DFT results

According to DFT-PBE, zincblende ZnSe (-1.6% [001] uniaxial strain) has a computed bandgap of 1.33 eV. In the lab, unstrained ZnSe (F-43m) shows a band gap of 2.82 eV.
According to PBE0@PBE, β-cristobalite SiO$_{2}$ (space group I$\bar{4}$2d, No. 122) has a computed bandgap of 8.40 eV. Experiment gives SiO2 (amorphous, fused silica) a band gap of 9.0 eV (298 K).
According to GW (G₀W₀@PBE), antifluorite K$_{2}$S (under an applied pressure of 1.5 GPa) has a computed bandgap of 4.39 eV.
According to DFT-PBEsol, alpha-CaF$_{2}$ has a computed bandgap of 7.20 eV. Experimentally, it has a band gap of 11.8 eV (indirect).
At the DFT (LDA) level, B2 ScRu ((001) in-plane biaxial strain of +0.5%) shows a computed bandgap of 0.00 eV.
According to LAK, Mg$_{2}$SiO$_{4}$ (space group Fd$\bar{3}$m, No. 227) (+0.8% [001] uniaxial strain) has a computed bandgap of 6.11 eV. In the lab, unstrained Mg2SiO4 (forsterite, Pnma) shows a band gap of 8.7 eV (300 K, normal-incidence specular reflectance).
According to GW (G₀W₀@PBE), CsCl-type RbBr (space group Pm$\bar{3}$m, No. 221) (constrained to the CsBr lattice) has a computed bandgap of 6.08 eV. As measured, unstrained RbBr (Fm-3m) has an optical gap of 6.6 eV (lowest absorption peak).
At the PBE0@PBE level, rock-salt SrS (space group Fm-3m) shows a computed bandgap of 4.17 eV. Measurements on SrS (Fm-3m) find a band gap of 4.1 eV (298 K).
According to DFT-PBEsol, chalcopyrite-type LiPN$_{2}$ (+1% [100] uniaxial strain) has a computed bandgap of 3.67 eV.
According to DFT (LDA), rocksalt LiF (under an applied pressure of 10 GPa) has a computed bandgap of 10.03 eV. When LiF (NaCl structure, Fm-3m) at ambient pressure is measured, the band gap is 13.6 eV.
According to GW (G₀W₀@PBEsol), ordered In$_{0.5}$Sc$_{0.5}$N (space group P3m1, No. 156) has a computed bandgap of 2.25 eV.
According to rev-vdW-DF2, bcc Li ((001) in-plane biaxial strain of +0.8%) has a computed bandgap of 0.00 eV. Measurements on unstrained Li (bcc, Im-3m) find a band gap of 0 eV (a metal, no gap).